LuHAt2 in P63/mmc, #194 by PET-MAD-S 1.6+D3(BJ) (machine-learned potential) → compression modulus 34 GPa
MgGeZn2S4 in Pmm2, #25 by MACE-MPA-0 (machine-learned potential) → compression modulus 35 GPa
Mg2Hg2Te3Se in Fmm2, #42 by PBEsol → compression modulus 41 GPa
ZnSbInS4 in Imma, #74 by PBEsol → compression modulus 71 GPa
AgScGeS4 in I-4 by PBEsol → compression modulus 29 GPa
Ge5SSe4 in C2/m, #12 by PET-MAD-S 1.6 (machine-learned potential) → compression modulus 58 GPa
WP2 in C2/m by PET-OMAD-S (machine-learned potential) → compression modulus 188 GPa; vs expt.: WP2 (Cmc21): bulk modulus = 234 GPa (equation-of-state fit to compression data)
Zr2Ta2Au in I4/mmm, #139 by PET-OMAD-S (machine-learned potential) → compression modulus 140 GPa
YRuRhAs2 in I-4m2 by PET-MAD-S 1.6 (machine-learned potential) → compression modulus 125 GPa
Ba5In in P4/mmm, #123 by HSE06 → compression modulus 10 GPa
Li2CaOTe in P4/mmm by SevenNet-l3i5 (machine-learned potential) → compression modulus 52 GPa
AlScInN3 in P2/m by MACE-MPA-0 (machine-learned potential) → compression modulus 199 GPa
Mg2RuGa3 in R-3m, #166 by PBEsol → compression modulus 103 GPa
Ba2TiSnS6 in R-3 by LDA → compression modulus 76 GPa
Cs4AuHCl2 in P2/m, #10 by PBEsol → compression modulus 12 GPa
Er4PSb3 in Cmmm, #65 by PET-OMat-S (machine-learned potential) → compression modulus 66 GPa